First-principles data

Calculations on KCd6ScTe8 (space group No. 164) with r²SCAN+rVV10 yield a rigidity modulus of 14 GPa and a tensile modulus of 37 GPa.
Calculations on ScTi2B6 (space group No. 191) with PBEsol yield a square-wire resistivity ρ (w = 8 nm, T = 300 K) of 19.5 uOhm cm.
With OFR2, we obtain for FeCo2Be (space group No. 225) an enthalpy of formation of -0.19 eV atom⁻¹.
Calculations on lead dioxide (PbO2) (space group No. 225) with r2SCAN yield a V/N of 12.6 Å^3/atom. In experiments on PbO2 (P42/mnm), the volume is 13.87 Å³/atom (diffraction).
Calculations on Sr3YO4 (space group No. 221) with r2SCAN yield a mass density of 5.37 g/cm³, a decomposition energy (negative if stable) of 167 meV per atom, a crystal binding energy relative to isolated atoms of 5.52 eV atom⁻¹ and a DOS at EF of 0.21 per eV per atom.
Calculations on Hg3As4O8 (space group No. 14) with r²SCAN+rVV10 yield a V/N of 18.5 Å^3/atom.
Calculations on CaLaC4 (space group No. 141) with r2SCAN yield a spectral width of the transparent region above the lowest plasmon frequency of 0.90 eV, a width of the energy window where the principal components of Re ε differ in sign of 0.19 eV, a CIE 1976 a,b chroma of 48, a lightness in CIE L*a*b* colour space of 50, an a* (CIE 1976 L*a*b*) of 33 and a CIELAB b* of 34.
With r²SCAN+rVV10, we obtain for CsPbAs (space group No. 186) a net magnetization of 0.00 μB/atom.